At the HSE06 level, Ti2Fe2Co2AlGa (P-4m2) shows a formation energy of -0.29 eV/atom. At the r2SCAN+SOC level, HfVS2Se2 (P-3m1) shows a density of states within about 0.2 eV of the Fermi level of 0.296 states/eV per atom, a largest spin moment on one atom of 1.436 μB and a largest orbital moment on one atom, in size of 0.037 μB. According to MACE-MPA-0 (machine-learned potential), IrCoCu2Al6 (P3m1) has an elastic constant C44 of 73.48 GPa, a Poisson's ratio (Hill average) of 0.261, a longitudinal speed of sound in a polycrystal of 6.256 km/s, a transverse speed of sound in a polycrystal of 3.559 km/s and an elastic Debye temperature of 479.7 K. According to SCAN, Ga<sub>2</sub>ReTi<sub>2</sub> (P4/mbm, #127) has a calculated band gap of 0.00 eV. According to PBEsol, Hf8Ru3Ni (P4/mmm) has a volume of 17.8 Å³/atom. According to HSE03, FeScC<sub>2</sub> (Amm2, #38) (same cell size and shape as ErFeC<sub>2</sub>) has a density of states within about 0.2 eV of the Fermi level of 0.274 states/eV per atom, a spin polarisation near the Fermi level of -29.29 % and a largest spin moment on one atom of 2.429 μB. At the BEEF-vdW level, Cu3Ag2Sn (Amm2) (remark: doubtful: it includes the strain energy of another functional's geometry) shows a formation energy of 0.09 eV/atom. At the r²SCAN level, BaKP (F-43m, #216) (+2.4% biaxial strain parallel to (110)) shows a hole mass (harmonic mean over directions) of 1.374 m_e, an energy relative to the unstrained cell of 5.388 meV/atom and a mean in-plane stress, positive in tension of 1.010 GPa. According to HSE06, AsP (C2/m, #12) (at 0.5 GPa) has a calculated band gap of 0.00 eV. As measured, P0.5As0.5 (alloy, Cmce) at ambient pressure has a band gap of 0.26 eV (absorption edge from polarised infrared reflection). At the PBEsol level, NbNi2Al8 (Immm) shows a volume of 14.7 Å³/atom. At the PBEsol level, In<sub>2</sub>Ge (Fm-3m, #225) shows a bulk modulus of 50 GPa. At the BLYP+D3 level, SnMg<sub>4</sub>SiO<sub>8</sub> (P3m1, #156) shows an electron effective mass of 0.43 m_e. According to PET-OMat-S (machine-learned potential), La5OsSe4 (I4/m) has an elastic constant C44 of 21.81 GPa, a Poisson's ratio (Hill average) of 0.280, a longitudinal speed of sound in a polycrystal of 3.796 km/s, a transverse speed of sound in a polycrystal of 2.098 km/s and an elastic Debye temperature of 227.3 K. At the HSE06 level, CdZnCu<sub>2</sub>Pt<sub>4</sub>Sc<sub>8</sub> (P2/m, #10) (-0.8% biaxial strain parallel to (001)) shows a volume of 18.0 Å³/atom. According to r²SCAN, AgTa<sub>4</sub> (I4/m, #87) has a bulk modulus of 184 GPa. According to SevenNet-l3i5 (machine-learned potential), Cr6GaP (Pm-3) has a formation energy of -0.29 eV/atom. According to PBEsol, Ca4La4Sb3As (Amm2) has a volume of 29.6 Å³/atom. According to PBEsol, Ru2RhNi2Ga5 (R-3m) (-0.5% uniaxial strain along [0001]) has a volume of 12.8 Å³/atom. According to PBEsol, CuPtO<sub>2</sub> (R-3m, #166) (remark: doubtful) has a mean Fermi velocity of 3.382 10⁵ m/s. At the PET-OMAD-S (machine-learned potential) level, Ba2HfS4 (Pbam) shows a formation energy of -1.91 eV/atom. According to PBEsol, Al<sub>5</sub>Ni<sub>4</sub>Co (P3m1, #156) (-2.4% biaxial strain parallel to (0001)) has a lattice constant a of 2.646 Å, a lattice constant c of 19.91 Å, a density of 5.893 g/cm³, a mean distance to the nearest neighbour of 2.420 Å, a shortest distance from Al to its first shell of neighbours of 2.403 Å and a longest distance from Al to its first shell of neighbours of 2.814 Å. At the r²SCAN level, Fe2Au3Ge (P63/mmc) (on the lattice of Fe2Cu3Ge) shows a density of states within about 0.4 eV of the Fermi level of 0.524 states/eV per atom, a spin polarisation near the Fermi level of -44.93 % and a largest spin moment on one atom of 2.918 μB. According to rev-vdW-DF2, SnO (Pmn2<sub>1</sub>, #31) (-1.5% biaxial strain in (100), no Poisson relaxation) has an electron effective mass of 0.32 m_e. According to r²SCAN, ε-Co (P4<sub>1</sub>32, #213) (-3.6% biaxial strain in (001), no Poisson relaxation) has a magnetic moment of 1.72 μB/atom. Measurements on unstrained Co (phase not stated) find a saturation moment per atom of 1.72 μB (saturation moment).